CdSnP2 [P3m1] was studied in GGA-PBEsol, where its cell volume per atom equals 25.3 Å^3/atom.
Hf₂ScKSe₆ [Amm2] was studied in GGA-PBEsol, where its cell volume per atom equals 27.7 Å^3/atom.
Within PET-OMat-S (machine-learned potential), In4Ga2P3As3 [Cm] (+1% uniaxial strain along [001]) is found to have a cell volume per atom of 26.1 Å^3/atom.
In experiments on unstrained PbS (Fm-3m), the volume is 26.06 Å³/atom (250 K, diffraction). Within GGA-PBEsol, galena (PbS) [Fm-3m] (+2.4% uniaxial strain along [001]) is found to have a cell volume per atom of 26.2 Å^3/atom.
Within r²SCAN, WTa₄C₅ [R3̄m] (ε_biax = -1.5% in the (0001) plane) is found to have a cell volume per atom of 10.8 Å^3/atom.
Cu₃Pt₃Co [Imm2] was studied in GGA-PBEsol, where its cell volume per atom equals 13.0 Å^3/atom.
Within r²SCAN, Cu₂HOI [Pnma] is found to have a cell volume per atom of 17.7 Å^3/atom.
WNbCsO₆ [Imma] (ε_biax = +4.5% in the (100) plane) was studied in r²SCAN, where its cell volume per atom equals 16.8 Å^3/atom.